* NaBaLaBr<sub>6</sub> (space group P3), +0.5% isotropic strain within the (0001) plane: r2SCAN+D4 theoretical bandgap energy 3.60 eV
* Cr<sub>5</sub>W<sub>4</sub> (space group P-3m1): r²SCAN theoretical bandgap energy 0.00 eV
* In4BPAs4 (space group Imm2): PET-MAD-S 1.6 (machine-learned potential) lowest optical phonon frequency at Γ (imaginary shown as negative) 19.94 cm⁻¹
* FeIn2SnO6 (space group R3): r2SCAN+rVV10 (remark: doubtful: the run may have ended in a false, metastable or unconverged electronic or spin state) magnetic moment per atom 0.42 μB/atom
* Sc<sub>4</sub>CoAg<sub>3</sub> (space group P4/mmm): PET-OMat-S (machine-learned potential) G<sub>VRH</sub> 32.28 GPa, VRH Young's modulus 86.14 GPa, stiffness matrix element C11 118.7 GPa, stiffness matrix element C12 64.61 GPa, stiffness matrix element C13 75.14 GPa, stiffness matrix element C33 111.8 GPa
* WMo<sub>2</sub>S<sub>6</sub>, two-dimensional crystal, in-plane strain: +4.5%, biaxial: HSE average nearest-neighbor distance 2.423 Å, thickness between the outermost atoms 3.013 Å, minimum first-shell distance around Mo 2.430 Å, longest Mo bond length in the first coordination shell 2.430 Å
* MoSn2S4Se2 (space group C2/m): TM DOS within ~0.2 eV of E<sub>F</sub> 0.285 states/eV per atom, spin polarization around the Fermi energy 43.33 %, highest spin moment of any atom 1.430 Bohr magnetons
* CrNi<sub>3</sub>Te<sub>4</sub> (space group R3m), 120° spiral spin structure: LDA theoretical bandgap energy 0.00 eV
* MgGeIn<sub>2</sub>Sb<sub>2</sub>O<sub>8</sub> (space group Cm), keeping the MgGeAl<sub>2</sub>In<sub>2</sub>O<sub>8</sub> lattice: GGA-PBEsol m<sub>e</sub>* 0.93 m_e
* VHf<sub>2</sub>SSe<sub>5</sub> (space group Cm): r2SCAN+D3(BJ) magnetic moment per atom 0.13 μB/atom
* Zr<sub>3</sub>SnSe<sub>6</sub>Te<sub>2</sub> (space group P1): rev-vdW-DF2 atomic volume 27.8 Å³/atom
* GaAlO<sub>3</sub> (space group Pnma), keeping the ScAlO<sub>3</sub> lattice: HSE photon energy at which the absorption coefficient reaches 10 μm⁻¹ 4.924 eV, power reflection coefficient at 589 nm 10.03 %, refractive index at a wavelength of 589 nm 1.927, imaginary refractive index (589 nm) 0.000, refractive index at a wavelength of 193 nm 2.112, imaginary refractive index (193 nm) 0.365
* CoGa<sub>2</sub> (space group Fddd): r²SCAN atomic volume 14.0 Å³/atom
* Ge<sub>4</sub>Sb<sub>2</sub>S<sub>7</sub> (space group R-3m), -1% [1-100] uniaxial strain: r2SCAN+rVV10 m<sub>e</sub>* 0.24 m_e
* Sn<sub>3</sub>S<sub>3</sub>Se<sub>2</sub>Te (space group P3m1): MACE-MPA-0 (machine-learned potential) (remark: doubtful: it includes the strain energy of another functional's geometry) formation enthalpy -0.30 eV/atom
* PtCu6In (space group P-6m2): GGA-PBEsol atomic volume 12.9 Å³/atom
* NaInSe<sub>2</sub> (space group I-42d): r2SCAN+rVV10 m<sub>e</sub>* 0.24 m_e
* AgAlClBr<sub>3</sub> (space group P1): BLYP theoretical direct band gap 3.407 eV
* Ag<sub>3</sub>Pd<sub>3</sub>InSb (space group Imm2), -2.4% isotropic strain within the (010) plane: rev-vdW-DF2 DOS within ~0.2 eV of E<sub>F</sub> 0.382 states/eV per atom
* YTi<sub>2</sub>Ge<sub>4</sub> (space group Immm): PBEsol+DMFT theoretical bandgap energy 0.00 eV
* Ir<sub>2</sub>PbGa<sub>2</sub> (space group P6<sub>3</sub>/mmc): MACE-MPA-0 (machine-learned potential) G<sub>VRH</sub> 32.82 GPa, VRH Young's modulus 89.66 GPa, stiffness matrix element C11 129.4 GPa, stiffness matrix element C12 90.28 GPa, stiffness matrix element C13 100.8 GPa, stiffness matrix element C33 181.7 GPa
* CdBAsO<sub>5</sub> (space group P3<sub>1</sub>21): r²SCAN (remark: doubtful) direction-averaged hole mass m<sub>h</sub> (harmonic mean) 1.514 m_e
* AuCu (space group Pm-3m), (001) biaxial strain, ε<sub>∥</sub> = +2.4%, ε<sub>⊥</sub> = 0: r²SCAN theoretical bandgap energy 0.00 eV
* USbTe (space group P4/nmm): r²SCAN magnetic moment per atom 0.91 μB/atom; vs lab value: saturation moment per atom = 0.64 μB (5 K, spontaneous moment from easy-axis magnetisation)
* Ga<sub>2</sub>Al<sub>4</sub>AsBi<sub>5</sub> (space group P3m1): GGA-PBEsol atomic volume 30.3 Å³/atom
* CsPdO<sub>6</sub>Br (space group P312): r²SCAN stiffness matrix element C33 68.05 GPa, stiffness matrix element C44 12.02 GPa, Hill-averaged Poisson ratio 0.312, longitudinal sound velocity v<sub>l</sub> (polycrystalline) 4.483 km s⁻¹, isotropic aggregate V<sub>S</sub> 2.344 km s⁻¹, Debye characteristic temperature from elastic data 306.6 K
* ZrCu<sub>2</sub>Sn (space group P6<sub>3</sub>/mmc): r²SCAN a-axis lattice constant 4.297 Å, c-axis length 8.437 Å, density ρ 8.298 g/cm3, average nearest-neighbor distance 2.591 Å, minimum first-shell distance around Cu 2.482 Å, longest Cu bond length in the first coordination shell 3.028 Å
* Ba<sub>3</sub>In<sub>2</sub>O<sub>5</sub>Se (space group P4/mmm): GGA-PBEsol (remark: without LO-TO splitting) highest optical phonon frequency at Γ 675 cm⁻¹
* KCN<sub>5</sub>O<sub>2</sub> (space group Cc), -1% isotropic strain within the (001) plane: r²SCAN (remark: doubtful) direction-averaged hole mass m<sub>h</sub> (harmonic mean) 5.254 m_e
* IrAuCu4 (space group Pmmm): PET-OMat-S (machine-learned potential) (remark: without LO-TO splitting) highest optical phonon frequency at Γ 218 cm⁻¹
* Ruddlesden-Popper Ba<sub>4</sub>Zr<sub>3</sub>S<sub>10</sub> (space group I4/mmm), +3% [110] uniaxial strain: GGA-PBEsol atomic volume 25.9 Å³/atom
* In<sub>2</sub>Ga<sub>2</sub>S<sub>3</sub>Se (space group R3m): r2SCAN+D3(BJ) atomic volume 24.7 Å³/atom